When Ta2Mo2O11 (R-3m) is calculated with r2SCAN+D4, the cell volume per atom is 15.4 Å^3/atom.
When AuRbS3 (No. 15) is calculated with r2SCAN+rVV10, the cell volume per atom is 26.8 Å^3/atom.
When VBa24Si7O40 (No. 119) is calculated with r2SCAN0, the cell volume per atom is 16.6 Å^3/atom.
Experimentally, AlAsO4 (P3121) has a volume of 13.61 Å³/atom (173 K, diffraction). When AlAsO4 (Cmmm) is calculated with r2SCAN, the cell volume per atom is 8.9 Å^3/atom.
When BiSn2Sr5 (No. 140) is calculated with r2SCAN+rVV10, the cell volume per atom is 37.1 Å^3/atom.
When Cu4KS3 (No. 123) is calculated with r2SCAN, the cell volume per atom is 17.3 Å^3/atom.
When AlBi2S4Br (No. 12) is calculated with r2SCAN+D4, the cell volume per atom is 24.0 Å^3/atom.
When HfS3 (No. 11) is calculated with r2SCAN+rVV10, the cell volume per atom is 20.4 Å^3/atom.
We ran r2SCAN+rVV10 on SnZn2GeN4 (No. 7) and found that its cell volume per atom is 12.3 Å^3/atom.
We ran r2SCAN+rVV10 on ZrAl31Bi16Sb16 (C2) and found that its cell volume per atom is 30.7 Å^3/atom.
We ran r2SCAN on GaWTi2 (No. 225) and found that its cell volume per atom is 15.6 Å^3/atom.
In the lab, Ta2Te3 (C2/m) shows a volume of 25.83 Å³/atom (diffraction). We ran LDA on Ta2Te3 (No. 12) and found that its cell volume per atom is 24.9 Å^3/atom.
When Na2Pb3S4 (C2/m) is calculated with r2SCAN+rVV10, the cell volume per atom is 27.0 Å^3/atom.
When Sc3Te4 (No. 139) is calculated with r2SCAN, the cell volume per atom is 28.4 Å^3/atom.
When Y8OsSi7O28 (Cm) is calculated with r2SCAN0, the cell volume per atom is 13.0 Å^3/atom.
When La16Mo7O48Se (No. 8) is calculated with HSE06, the cell volume per atom is 16.0 Å^3/atom.
When SrNdMgTaO6 (Pc) is calculated with r2SCAN, the cell volume per atom is 12.5 Å^3/atom.
We ran r2SCAN+rVV10 on ordered Mg0.75Cd0.25S (No. 115) and found that its cell volume per atom is 23.1 Å^3/atom.
We ran r2SCAN on Sc3SnO (P4/mbm) and found that its cell volume per atom is 17.7 Å^3/atom.
When SnTi7Ba16Se32 (No. 8) (without spin polarization) is calculated with HSEsol, the cell volume per atom is 30.6 Å^3/atom.
We ran r2SCAN on Nb6AuSb (Pm-3) and found that its cell volume per atom is 18.1 Å^3/atom.
When Zn3Hf (No. 221) is calculated with r2SCAN, the cell volume per atom is 16.0 Å^3/atom.
As measured, MoZnTeO6 (P21212) has a volume of 13.16 Å³/atom (293 K, diffraction). When MoZnTeO6 (No. 18) is calculated with r2SCAN+rVV10, the cell volume per atom is 12.9 Å^3/atom.
When RuW31 (No. 225) is calculated with r2SCAN, the cell volume per atom is 15.8 Å^3/atom.